Pt3ZrTeSe7 [P3m1, #156], -1.5% strain applied along the [11-20] axis by r²SCAN+D3(BJ) -> density of states within about 0.4 eV of the Fermi level 0.195 states/eV per atom, energy relative to the unstrained cell 1.844 meV/atom, uniaxial stress, positive in tension -1.770 GPa
A-La2O3, sheared by +1.5% between the [1-100] and [0001] axes by PET-MAD-S 1.6+D3(BJ) (machine-learned potential) -> energy relative to the unstrained cell 0.631 meV/atom, shear stress 0.834 GPa
Fe7Co2 [P-3m1], +1% biaxial strain in the (0001) plane by PET-OMat-S (machine-learned potential) -> volume 11.7 Å³/atom
Ti2RuNiBi2 [I-42d, #122] by BLYP (remark: doubtful: it includes the strain energy of another functional's geometry) -> formation energy -0.14 eV/atom
Zr2Ag2Tl3Sn [Fmmm, #69] by WC -> density of states within about 0.2 eV of the Fermi level 0.431 states/eV per atom
cubic Na3SbSe4, at 1.5 GPa by PBEsol -> computed band gap 0.76 eV
Mg3La3CoPd2 [P-62m, #189] by N12 -> computed band gap 0.00 eV
C4H9NO2Se [P-1, #2], at 6 GPa by rVV10 (remark: doubtful: the cell isn't fully relaxed) -> volume 7.5 Å³/atom
YGaSnSi [P4/mmm] by SevenNet-l3i5 (machine-learned potential) -> volume 21.6 Å³/atom
Eu2PBr [R-3m, #166] by r2SCAN -> net magnetic moment 3.49 μB/atom
C7H9NO2S [P1, #1] by r²SCAN+D3(BJ) -> computed band gap 4.34 eV
Ir2Ni12CuAg [Cmmm, #65] by BEEF-vdW -> net magnetic moment 0.53 μB/atom
β-Ge3N4, (11-20) biaxial strain, ε = +2% by PBEsol -> volume 12.6 Å³/atom
VAu3 [Pm-3m, #221], at the lattice parameters of VRh3 by vdW-DF-C09 -> density of states within about 0.2 eV of the Fermi level 0.795 states/eV per atom, mean Fermi velocity 2.763 10⁵ m/s, spin polarisation near the Fermi level 24.78 %, shear modulus (Hill average) 47.30 GPa, Young's modulus (Hill average) 137.3 GPa, elastic constant C11 480.9 GPa
Ta2Mo5 [C2/m, #12] by LDA -> density of states within about 0.2 eV of the Fermi level 0.521 states/eV per atom
Sr3Ga [P4/mmm, #123] by r2SCAN -> volume 41.8 Å³/atom
AgSbS16F6 [C2/c], at 1 GPa by PET-OMAD-S+D3(BJ) (machine-learned potential) -> volume 18.7 Å³/atom; vs expt.: AgSbS16F6 (C2/c) at ambient pressure: volume 21.92 Å³/atom (diffraction)
SnPTe3 [P21/m], on the lattice of SnAsTe3 by TPSS -> density of states within about 0.2 eV of the Fermi level 0.442 states/eV per atom
He [P63/mmc, #194], at 1.5 GPa by rVV10 -> volume 10.1 Å³/atom
Ta5Al [C2/m, #12], at 6 GPa by MACE-MPA-0 (machine-learned potential) -> volume 17.2 Å³/atom
Pd7Cd [Fm-3m, #225], (110) biaxial strain, ε = +2.4% by HSE06 -> volume 15.7 Å³/atom
La2Li3AlGe4 [P-4m2, #115] by HSE06 -> computed band gap 0.00 eV
Pt16BiAs [C2/m, #12] by LDA -> density of states within about 0.4 eV of the Fermi level 0.997 states/eV per atom
Sb8Se5STe6 [Cm, #8] by HSE06+D3(BJ) -> computed band gap 0.64 eV